Simulation summary

DFT (r2SCAN) run on Nb2Hf2C3 (I4/mmm), on the lattice of Nb2W2C3 finished: DOS within ~0.2 eV of EF = 0.529 states/eV per atom
DFT-LDA run on cubic lanthanum dihydride, biaxially strained by +0.5% in the (001) plane finished: DOS within ~0.2 eV of EF = 0.324 states/eV per atom, average Fermi velocity = 5.001 10⁵ m/s
DFT (PBEsol) run on Li2CuPb (F-43m) finished: DOS within ~0.2 eV of EF = 0.259 states/eV per atom, average Fermi velocity = 10.12 10⁵ m/s, Voigt–Reuss–Hill shear modulus = 28.37 GPa, isotropic Young's modulus in the Voigt–Reuss–Hill (VRH) scheme = 71.76 GPa, second-order elastic constant C11 = 67.90 GPa, second-order elastic constant C12 = 42.34 GPa
optB86b-vdW run on iridium (Ir), biaxially strained by -3% in the (001) plane finished: DOS within ~0.2 eV of EF = 0.906 states/eV per atom, average Fermi velocity = 8.005 10⁵ m/s, isotropically averaged Drude plasma energy = 10.89 eV, ab-plane unscreened plasma frequency = 10.74 eV, ωp ∥ c = 11.19 eV, (ρλ)_avg over directions = 3.594 10⁻¹⁶ Ω m² [experimental value: Ir (Fm-3m): product of resistivity and mean free path 3.8 10⁻¹⁶ Ω m² (film, 295 K, by Fuchs' model, Fuchs-Sondheimer fit of resistivity against thickness)]
DFT-LDA run on cubic InAg2Ti (No. 225) finished: DOS within ~0.2 eV of EF = 0.571 states/eV per atom, average Fermi velocity = 3.865 10⁵ m/s, Voigt–Reuss–Hill shear modulus = 28.37 GPa, isotropic Young's modulus in the Voigt–Reuss–Hill (VRH) scheme = 79.52 GPa, second-order elastic constant C11 = 137.9 GPa, second-order elastic constant C12 = 133.1 GPa
WC run on trigonal WNbCN (No. 156) finished: DOS within ~0.2 eV of EF = 0.248 states/eV per atom, average Fermi velocity = 3.917 10⁵ m/s
PBEsol+SOC run on cubic columbium carbide (NbC) (No. 225), in the VC lattice finished: DOS within ~0.2 eV of EF = 0.285 states/eV per atom, average Fermi velocity = 9.575 10⁵ m/s
PBEsol+SOC run on AlB2-type hafnium diboride, shear strain of +3% between the [1-100] and [11-20] directions finished: DOS within ~0.2 eV of EF = 0.098 states/eV per atom
revPBE run on trigonal Nb4Si2CN (No. 164) finished: DOS within ~0.2 eV of EF = 0.405 states/eV per atom
DFT (PBEsol) run on cubic elemental sodium (Na) (No. 229), shear strain of +4.5% between the [110] and [001] directions finished: DOS within ~0.2 eV of EF = 0.460 states/eV per atom, average Fermi velocity = 10.69 10⁵ m/s, isotropically averaged Drude plasma energy = 6.040 eV, (ρλ)_avg over directions = 13.93 10⁻¹⁶ Ω m², E_strain = 0.698 meV per atom, shear stress = 0.207 GPa [experimental value: unstrained Na (Im-3m): plasma energy 5.91 eV (from optical plasma edge, core polarisation neglected)]
DFT-LDA run on tetragonal Cd2SrGe2 (No. 139) finished: DOS within ~0.2 eV of EF = 0.404 states/eV per atom
DFT (PBEsol) run on tetragonal PtIrSi2 (No. 123) finished: DOS within ~0.2 eV of EF = 0.648 states/eV per atom, average Fermi velocity = 5.707 10⁵ m/s, isotropically averaged Drude plasma energy = 7.525 eV, ab-plane unscreened plasma frequency = 6.923 eV, ωp ∥ c = 8.602 eV, (ρλ)_avg over directions = 6.649 10⁻¹⁶ Ω m²
DFT (PBEsol) run on hcp elemental cadmium (No. 194) finished: DOS within ~0.2 eV of EF = 0.280 states/eV per atom
DFT (PBEsol) run on L12 YPt3 (Pm-3m) (remark: doubtful) finished: DOS within ~0.2 eV of EF = 0.711 states/eV per atom
DFT (PBEsol) run on trigonal Ti2TaC2N (No. 164) finished: DOS within ~0.2 eV of EF = 0.342 states/eV per atom, Voigt–Reuss–Hill shear modulus = 214.4 GPa, isotropic Young's modulus in the Voigt–Reuss–Hill (VRH) scheme = 519.4 GPa, second-order elastic constant C11 = 582.0 GPa, second-order elastic constant C12 = 152.5 GPa, second-order elastic constant C13 = 170.8 GPa
DFT (PBEsol) run on Sr2PbO3 (Immm) finished: DOS within ~0.2 eV of EF = 0.139 states/eV per atom, Voigt–Reuss–Hill shear modulus = 42.04 GPa, isotropic Young's modulus in the Voigt–Reuss–Hill (VRH) scheme = 106.5 GPa, isotropic Poisson ratio (VRH) = 0.267, aggregate compressional wave velocity VP = 4.380 km/s, vt (polycrystal) = 2.468 km/s
DFT (PBEsol) run on phi-AgIn2 (I4/mcm) finished: DOS within ~0.2 eV of EF = 0.390 states/eV per atom, isotropically averaged Drude plasma energy = 8.143 eV, ab-plane unscreened plasma frequency = 8.332 eV, ωp ∥ c = 7.754 eV, (ρλ)_avg over directions = 9.351 10⁻¹⁶ Ω m², bulk resistivity × MFP, basal plane = 9.011 10⁻¹⁶ Ω m²
DFT (PBEsol) run on cubic scandium monoselenide (ScSe) (No. 225), in the ScS lattice finished: DOS within ~0.2 eV of EF = 0.474 states/eV per atom, average Fermi velocity = 7.853 10⁵ m/s, Voigt–Reuss–Hill shear modulus = 63.02 GPa, isotropic Young's modulus in the Voigt–Reuss–Hill (VRH) scheme = 167.2 GPa, second-order elastic constant C11 = 400.3 GPa, second-order elastic constant C12 = 40.58 GPa
DFT (PBE) run on alpha-tungsten monocarbide, -1.2% strain applied along the [0001] axis finished: DOS within ~0.2 eV of EF = 0.155 states/eV per atom, average Fermi velocity = 5.258 10⁵ m/s, isotropically averaged Drude plasma energy = 3.362 eV, ab-plane unscreened plasma frequency = 3.509 eV, ωp ∥ c = 3.047 eV, (ρλ)_avg over directions = 23.99 10⁻¹⁶ Ω m²
DFT (PBE) run on tetragonal MoTiC (No. 119), in the VMoC lattice finished: DOS within ~0.2 eV of EF = 0.583 states/eV per atom
DFT (r2SCAN) run on orthorhombic titanium trialuminide (TiAl3) (No. 65) finished: DOS within ~0.2 eV of EF = 0.490 states/eV per atom, average Fermi velocity = 4.802 10⁵ m/s, isotropically averaged Drude plasma energy = 5.352 eV, (ρλ)_avg over directions = 11.92 10⁻¹⁶ Ω m²
DFT (r2SCAN) run on tetragonal MoTaNb (No. 107) finished: DOS within ~0.2 eV of EF = 0.884 states/eV per atom, average Fermi velocity = 5.118 10⁵ m/s
WC run on TiTaCN (P4/mmm) finished: DOS within ~0.2 eV of EF = 0.338 states/eV per atom, average Fermi velocity = 8.037 10⁵ m/s
r2SCAN+rVV10 run on fluorite-type titanium(II) hydride finished: DOS within ~0.2 eV of EF = 0.543 states/eV per atom, average Fermi velocity = 1.997 10⁵ m/s